Computed values

Q: What does DFT-PBEsol give for YAlN₂ in P4/mmm, #123?
A: The volume is 11.9 Å3/atom.

Task: estimate the DFT-r2SCAN result for Mo₂Ru₅Co in P4/mmm, #123.
Answer: volume 13.6 Å3/atom

Q: What does DFT-r2SCAN give for Li₈O₂Br₃Cl in Amm2, #38?
A: The volume is 14.5 Å3/atom.

Task: estimate the PET-OMat-S (machine-learned potential) result for SrLa₃Zn₂ in P4/mmm, #123.
Answer: volume 33.0 Å3/atom

Q: What does SevenNet-0 (machine-learned potential) give for Ti6Pb2O in P-3m1?
A: The volume is 16.9 Å3/atom.

Q: What does DFT-PBEsol give for Ga₅N₂P₂Sb in R3m, #160?
A: The volume is 17.9 Å3/atom.

Task: estimate the PET-OMat-S (machine-learned potential) result for La₆PtSe₅ in C2/m, #12.
Answer: volume 28.6 Å3/atom

Task: estimate the EAM (force field) result for MgTiNi in P4/nmm, #129.
Answer: volume 17.5 Å3/atom

Q: What does DFT-PBEsol give for Ca₃HfSn₂N₆ in C2/m, #12?
A: The volume is 13.0 Å3/atom.

Q: What does DFT-r2SCAN give for HfZrCTe in P-3m1?
A: The volume is 17.9 Å3/atom.

Task: estimate the DFT-PBEsol result for MgPrGa in P6̄2m, #189.
Answer: volume 23.2 Å3/atom
Measurements on MgPrGa (P-62m) find a volume of 24.39 Å³/atom (diffraction).

Q: What does MACE-MPA-0 (machine-learned potential) give for Mg₂Hg₆SeSTe₆ in Pm, #6?
A: The volume is 34.2 Å3/atom.

Q: What does DFT-PBEsol give for Ag3TeSe4 in Pmn21?
A: The volume is 26.9 Å3/atom.

Q: What does optPBE-vdW give for Cs₂KRbSe₆ in Cm, #8?
A: The volume is 36.2 Å3/atom.

Task: estimate the DFT-r2SCAN result for Mg₃PdZn in C2/m, #12.
Answer: volume 17.5 Å3/atom

Q: What does DFT-HSE06 give for CsHg₂GaTe₄ in I222, #23?
A: The volume is 41.1 Å3/atom.

Task: estimate the r2SCAN+D3(BJ) result for HfZr₂SSe₃Te₂ in Cm, #8.
Answer: volume 27.0 Å3/atom

Q: What does DFT-PBEsol give for SrCa₂Ga₉ in R3̄m, #166 (remark: doubtful)?
A: The volume is 20.1 Å3/atom.

Task: estimate the PET-MAD-S 1.6 (machine-learned potential) result for RbBe₄As₃ in C2/m, #12.
Answer: volume 17.9 Å3/atom

Q: What does r2SCAN+SOC give for Ti₂Ir₂SiGe in P6̄m2, #187?
A: The volume is 14.6 Å3/atom.

Task: estimate the DFT (LDA) result for Hf2Si in P-62m.
Answer: volume 18.1 Å3/atom

Task: estimate the DFT-r2SCAN result for LaWB4 in Cmmm.
Answer: volume 11.6 Å3/atom

Task: estimate the DFT-PBEsol result for MgCoSn in P4/nmm, #129.
Answer: volume 17.8 Å3/atom

Q: What does DFT-PBEsol give for Ti₄Zn in Fmmm, #69?
A: The volume is 15.9 Å3/atom.